First-principles data

| Crystal | Symmetry | System | observed | Functional | Remark | Result |
|---|---|---|---|---|---|---|
| Cd4Pd2GaAl | P-6m2, #187 | - | - | r²SCAN | - | mean atomic volume 18.5 Å³ per atom |
| CsMg3ZnBiAs2 | Pmm2 | - | - | GGA-PBEsol | - | harmonic average of the effective mass of holes over crystal directions 0.230 m₀ |
| Pt2Ni2GeSi | P4mm, #99 | - | - | MACE-MPA-0 (machine-learned potential) | - | G_VRH 19.00 GPa; Young's modulus (Voigt–Reuss–Hill average) 55.10 GPa; elastic tensor component C11 217.0 GPa; elastic tensor component C12 167.8 GPa; elastic tensor component C13 154.3 GPa; elastic tensor component C33 274.1 GPa |
| Li2TlGaSe4 | Aem2 | - | - | GGA-PBEsol | - | calculated bandgap energy 0.80 eV |
| AgC2N3 | Cmcm | - | AgC2N3 (Pnma): volume = 14.53 Å³/atom (diffraction) | GGA-PBEsol | - | mean atomic volume 14.6 Å³ per atom |
| C6F2N4S2 | P21/c, #14 | at 6 GPa | - | HSE06+D3 | - | calculated bandgap energy 1.43 eV |
| V3Pd2Pt | P4/mmm, #123 | +1.6% uniaxial strain along [110] | - | r²SCAN | - | mean atomic volume 14.0 Å³ per atom |
| Al3Mo2Cu | P4/mmm, #123 | +2% biaxial strain in the (001) plane | - | r²SCAN | - | density of states N(E) averaged over approximately E_F ± 0.2 eV 0.526 states/eV per atom; energy relative to the unstrained structure 9.524 meV/atom; direction-averaged in-plane stress σ_ip (positive for tension) 4.951 GPa |
| W2S2TeSe | Imm2, #44 | - | - | r²SCAN-L | - | density of states N(E) averaged over approximately E_F ± 0.4 eV 0.492 states/eV per atom |
| Hf6RhPb2 | P-62m, #189 | +1% uniaxial strain along [0001] | - | GGA-PBEsol | - | density of states N(E) averaged over approximately E_F ± 0.2 eV 0.841 states/eV per atom; applied uniaxial stress (σ > 0 for tension) 0.806 GPa |
| SrAg2SeTe | P3m1, #156 | +3% biaxial strain in the (10-10) plane | - | DD-PBE0 | - | calculated bandgap energy 0.94 eV |
| Ti2Ta2Nb2C3 | C2/m, #12 | +1.5% uniaxial strain along [100] | - | r²SCAN | - | maximum first-shell C–neighbour separation r_max 2.207 Å; average transverse strain -0.558 % |
| C28H14S2 | P-1, #2 | - | - | DD-RSH-CAM | - | calculated min. direct gap 2.980 eV |
| InBPSb | Pmmm, #47 | - | - | GGA-PBEsol | - | mass density 6.059 g/cm³; avg. NN distance r_NN 2.556 Å; length of lattice vector a 3.586 Å; cell length b 3.644 Å; cell length c 5.837 Å; ⟨d_NN⟩ (B site, 14-fold coordination) 3.204 Å |
| Ti5Al11 | P4mm, #99 | +2.4% uniaxial strain along [110] | - | HSE | - | density of states N(E) averaged over approximately E_F ± 0.4 eV 0.312 states/eV per atom |
| EuNiCu2 | R3m | - | - | PET-OMat-S (machine-learned potential) | - | mean atomic volume 18.3 Å³ per atom |
| Ba3Tb2O5Cl2 | I4/mmm, #139 | +2.4% biaxial strain in the (110) plane, other dimensions held | - | r²SCAN | - | maximum local spin moment 5.835 Bohr magnetons |
| OF2 | Pnma | at 4 GPa | - | HSEsol | - | calculated min. direct gap 5.034 eV |
| Ni6Ag2SnPb11 | Pm, #6 | - | - | AM05 | doubtful: it includes the strain energy of another functional's geometry | formation enthalpy 0.09 eV/atom |
| In3Ga3Sb5As | Pm, #6 | - | - | GGA-PBEsol | - | formation enthalpy -0.03 eV/atom |
| AgCdAlTe3 | Cm, #8 | - | - | GW (G0W0 from HSE06) | - | calculated bandgap energy 1.61 eV |
| PdIn5 | P4/mmm | +0.75% uniaxial strain along [110] | - | r²SCAN | - | average transverse strain -0.276 % |
| ZnCd4Se5 | I-4, #82 | - | - | GGA-PBEsol | without LO-TO splitting | top zone-centre optical mode 207 cm^-1 |
| TaCr2Mo8 | C2/m | - | - | LDA | - | density of states N(E) averaged over approximately E_F ± 0.4 eV 0.684 states/eV per atom |
| carbon dioxide | R-3c, #167 | at 0.5 GPa | - | LDA | - | calculated min. direct gap 6.469 eV |
| Ba4YSbO8 | Cmmm, #65 | - | - | vdW-DF-C09 | - | harmonic average of the effective mass of holes over crystal directions 2.886 m₀ |
| 6H-SiC | P63mc | +3.6% shear strain between [11-20] and [1-100] | unstrained SiC (6H, P63mc): band gap = 3.0 eV (indirect) | HSE | - | calculated bandgap energy 2.60 eV |
| RuTeSe | P2/m, #10 | - | - | r²SCAN | - | ⟨d_NN⟩ (Ru site, 6-fold coordination) 2.564 Å |
| W2SSe2Te | P3m1 | +1.6% biaxial strain in the (0001) plane, other dimensions held | - | HSE06+D3 | - | calculated min. direct gap 1.041 eV; energy relative to the unstrained structure 7.479 meV/atom; direction-averaged in-plane stress σ_ip (positive for tension) 3.675 GPa |
| W2VS4Te2 | P3m1, #156 | - | - | HSE06+D3(BJ) | - | calculated bandgap energy 0.00 eV |
| Hf3Ta3GeSi2 | P-62m, #189 | - | - | PET-OMat-S (machine-learned potential) | - | frequency of the lowest Γ-point optical mode (negative values denote imaginary frequencies) 83.84 cm^-1 |
| YHfIr2 | P4/mmm, #123 | - | - | GGA-PBEsol | - | calculated bandgap energy 0.00 eV |